Compound; Space group; Theory; Remark; Result; expt.
Al1 As2 Na3 (110); Ibam; DFT-r2SCAN; -; surface energy 0.49 J/m²; -
arsenolite (arsenic trioxide); Fd-3m; DFT-HSE06; -; theoretical band gap 5.39 eV; band gap 4.0 eV (senarmontite type)
Ba1 K1 P1; F-43m; DFT-r2SCAN; -; net moment 0.00 μB per atom; -
Ba4 F6 O1 (001); P-42m; DFT-r2SCAN; -; ionization potential 4.94 eV; -
P2 S6 V1 Zn1; C2; r2SCAN+rVV10; -; volume 19.7 Å³ per atom; -
L10 NiPt; P4/mmm; OFR2; -; "largest atomic moment 0.77 μB; magnetisation 0.48 T; size of the spin polarisation at Fermi level 57 %; lead of parallel spins over the best other order 31 meV per magnetic atom"; "Ni0.5Pt0.5 (alloy, Fm-3m): ordered moment 0.28 μB (for Ni, magnetic diffuse neutron scattering); NiPt (disordered, Fm-3m): saturation moment per atom 0.25 μB (disordered, vibrating sample magnetometer)"
Ag1 As2 La1 Zn1; P3m1; DFT-r2SCAN; -; net moment 0.00 μB per atom; -
BaSr4O5; R-3m; r2SCAN+rVV10; -; "density 5.32 g/cm³; energy above competing phases 14 meV/atom; cohesive energy 5.41 eV/atom"; -
Fe1 Zr3; Cmcm; DFT-PBEsol; -; "density 7.14 g/cm³; energy above competing phases -17 meV/atom; states at Fermi level 1.08 per eV per atom"; -
Rh1 Sb1 Zr1; F-43m; DFT-r2SCAN; -; net moment 0.00 μB per atom; -
Ti3 Zn1; Pm-3m; the RPA on formation and cohesion (on r2SCAN's orbitals); from hcp Ti; formation energy by the RPA -0.05 eV per atom; -
B1 Ba1 F5; Pmn21; DFT-r2SCAN; -; volume 13.6 Å³ per atom; -